At the GGA-PBEsol level, Cu2SiSe3 (space group Imm2) (at 2 GPa) (remark: without LO-TO splitting) shows an ω_max(Γ) of 427 cm^-1.

According to LDA, Mg₂Cd₃Se₂Te₃ (space group Imm2) (remark: doubtful: it includes the strain energy of another functional's geometry) has an E_form of -0.61 eV atom⁻¹.

At the r2SCAN+D3(BJ) level, Mo2W2Se3S5 (space group Cm) shows a crystal density of 6.998 g/cm³, an average nearest-neighbor distance ⟨dNN⟩ of 2.430 angstrom, a unit-cell parameter a of 25.94 angstrom, a b-axis length of 3.216 angstrom, a c-axis length of 5.561 angstrom and a conventional-cell β of 101.8 degrees.

According to GGA-PBEsol, RbNaMgSe₂ (space group I4̄m2) has a frequency of the lowest Γ-point optical mode (negative values denote imaginary frequencies) of 39.69 cm^-1, a one-third of the trace of the high-frequency dielectric tensor of 4.341, a n∞ (orientational average) of 2.083 and a refractive index difference ne − no of -0.067.

According to PET-OMat-S+D3(BJ) (machine-learned potential), hafnon (HfSiO₄) (+1.5% biaxial strain in the (001) plane) has a directionally averaged lattice thermal conductivity κL at 300 K of 16.52 W/m-K, a phonon thermal conductivity perpendicular to the c-axis at 300 K of 15.09 W/m-K, a lattice thermal conductivity in the c direction at 300 K of 19.39 W/m-K and a direction-averaged lattice contribution to the thermal conductivity at 300 K with every element isotopically pure of 16.63 W/m-K. Experimentally, unstrained HfSiO4 (I41/amd) has a thermal conductivity of 13.3 W/(m K) (polycrystal, 97.6% dense, 303 K, laser flash and hot disk).

At the GGA-PBEsol level, La5PdSn2 (space group I4/mmm) shows a bulk modulus B0 of 55 GPa.

According to LDA, Mo₂IrSi₃ (space group P4/mmm) has an electronic DOS in a window of about ±0.2 eV centered on the Fermi energy of 0.618 states/eV per atom.

According to PET-OMat-S (machine-learned potential), Ag₂HgGeTe₄ (space group I4̄2m) (remark: without LO-TO splitting) has an ω_max(Γ) of 203 cm^-1.

At the GGA-PBEsol level, Sr3Fe2O5 (space group Immm) (at 2 GPa) (remark: doubtful; without LO-TO splitting) shows an ω_max(Γ) of 599 cm^-1.

At the LDA level, VPtSi (space group P6₃/mmc) shows a calculated Eg of 0.00 eV.

At the BLYP+SOC level, RuSi₂ (space group I4/mcm) shows a calculated Eg of 0.00 eV.

At the GGA-PBEsol level, LuTaN₂O (space group Ima2) shows an E_form of -2.00 eV atom⁻¹.

At the PBEsol+DMFT level, Cr₂Mn (space group Cmcm) (+1.6% biaxial strain in the (010) plane) shows a max. long-lived d moment (PM state) of 0.500 μB, a largest unscreened (instantaneous) d-shell local moment of 2.049 μB and a ratio of the quasiparticle effective mass to the band mass of 1.424.

At the r²SCAN level, Cd₅ZnS₄Se₂ (space group Pmm2) shows a unit-cell parameter a of 4.138 angstrom, a b-axis length of 12.52 angstrom, a c-axis length of 5.892 angstrom, a crystal density of 4.973 g/cm³ and an average nearest-neighbor distance ⟨dNN⟩ of 2.504 angstrom.

According to LDA, MgHgZn₂S₄ (space group R3m) (-2.4% biaxial strain in the (0001) plane) has a ΔE vs. the undeformed cell of 9.494 meV atom⁻¹ and a mean in-plane stress σ∥ (positive = tensile) of -3.054 GPa.

According to HSE, Ga₂Al₂PSb₃ (space group P3m1) has a calculated smallest direct gap of 0.510 eV and a harmonic mean of the directional hole effective masses of 0.176 m0.

According to GGA-PBEsol, BaSi3In (space group Fmm2) has an electronic DOS in a window of about ±0.4 eV centered on the Fermi energy of 0.351 states/eV per atom.

According to HSE, MgY₃C (space group Pm3̄m) (+3% uniaxial strain along [110], other dimensions held) has a calculated Eg of 0.00 eV.

At the LC-ωPBE level, La₂S₂Te (space group Immm) shows a calculated Eg of 7.36 eV.

According to HSE, K₂Li₄LaAcAs₄ (space group C2/m) (+1% biaxial strain in the (001) plane, other dimensions held) has a calculated Eg of 1.50 eV.

According to PET-OMat-S (machine-learned potential), LuNi₄Sn (space group Cmmm) (remark: without LO-TO splitting) has an ω_max(Γ) of 324 cm^-1.

According to r2SCAN+D4, Ca₃La₄O₉ (space group R32) has a calculated Eg of 3.79 eV.

According to HSE, Sc₃Ag₂Zn (space group P4/mmm) has an elastic constant C33 of 105.7 GPa, an elastic constant C44 of 58.36 GPa, a νH of 0.288, a longitudinal wave velocity of the polycrystalline aggregate of 4.835 km s⁻¹, an aggregate shear-wave velocity VS of 2.638 km s⁻¹ and a Debye temperature (elastic) of 324.0 K.

At the GGA-PBEsol level, MgCd2Zn2S5 (space group R3m) shows a static k value of 8.9.

At the PET-MAD-S 1.6+D3(BJ) (machine-learned potential) level, CuAlS₂ (space group P4̄m2) (at 3 GPa) shows a cell volume per atom of 17.5 Å³ per atom. As measured, CuAlS2 (I-42d) at ambient pressure has a volume of 18.38 Å³/atom (diffraction).

At the HSE level, LaSc₃ (space group Cmmm) shows a cell volume per atom of 27.9 Å³ per atom.

At the MN12-SX level, NbNi₂ (space group Cmcm) shows a calculated Eg of 0.00 eV.

According to rVV10, AgBiOSe (space group P4/nmm) has an E_form of -0.70 eV atom⁻¹.

At the SG4 level, SbNbO₄ (space group Cmc2₁) (+1.6% biaxial strain in the (001) plane, other dimensions held) shows a ΔE vs. the undeformed cell of 4.857 meV atom⁻¹ and a mean in-plane stress σ∥ (positive = tensile) of 3.829 GPa.

According to AM05, LiO (space group P4₂/mnm) (-0.8% uniaxial strain along [100]) has a ΔE vs. the undeformed cell of -0.053 meV atom⁻¹ and a uniaxial stress (+ tensile, − compressive) of 0.203 GPa.

According to r²SCAN, Ru₄Al₃Ga (space group Im3̄m) has a bulk modulus B0 of 225 GPa.

At the r2SCAN+D3(BJ) level, orthorhombic Sb2Se3 (space group Pnma) (-2% uniaxial strain along [001]) shows a cell volume per atom of 27.5 Å³ per atom. Experiment gives unstrained Sb2Se3 (Pnma) a volume of 27.09 Å³/atom (diffraction).